With SevenNet-l3i5 (machine-learned potential), we obtain for ScRhSnAl4 [P4/mmm] (biaxially strained by +0.5% in the (100) plane) a volume of 18.3 Å³ per atom.

Calculations on HgZnO2 [R-3m] with HSE06 yield a volume of 13.7 Å³ per atom.

With r2SCAN, we obtain for Ga2Te3 [I41md] a volume of 35.5 Å³ per atom.

With PBEsol, we obtain for InSnPS6 [R3] a volume of 20.3 Å³ per atom.

With PBEsol, we obtain for CaCuAs [P63/mmc] a volume of 19.4 Å³ per atom.

With PBEsol, we obtain for RbInP [C2/m] a volume of 28.2 Å³ per atom.

Calculations on HfGeO4 (hafnium germanate) [Cmmm] with MACE-MPA-0 (machine-learned potential) yield a volume of 11.2 Å³ per atom. In experiments on HfGeO4 (I41/a), the volume is 10.34 Å³/atom (diffraction).

With r2SCAN, we obtain for rock salt cadmium(II) telluride [Fm-3m] (biaxially strained by -0.75% in the (111) plane) a volume of 28.0 Å³ per atom. Experiment gives unstrained CdTe (F-43m) a volume of 34.01 Å³/atom (diffraction).

With PET-OMat-S (machine-learned potential), we obtain for Fe2S3 (iron sesquisulfide) [P-31c] a volume of 14.4 Å³ per atom.

With r2SCAN, we obtain for K3Na2AuO2Te [P-4m2] a volume of 26.8 Å³ per atom.

With LAK, we obtain for CdSn4Se5 [I4/m] a volume of 29.6 Å³ per atom.

Calculations on CoNi7 [Fm-3m] with LDA yield a volume of 10.0 Å³ per atom.